DFT results

SrTi2GeO6 (P4/mmm); PBEsol; cell volume per atom 11.5 Å³/atom
TaMoIrCo5 (Amm2, #38), (001) biaxial strain, ε = +2%; SevenNet-0 (machine-learned potential); cell volume per atom 12.6 Å³/atom
CuPt-ordered GaAlAs2 (R3m), +1.5% uniaxial strain along [0001]; PBE; cell volume per atom 24.0 Å³/atom
B4 MgO, (10-10) biaxial strain, ε = +2%; rigid-ion Morse (force field); cell volume per atom 12.2 Å³/atom; vs experiment: unstrained MgO (Fm-3m): volume = 9.34 Å³/atom (diffraction)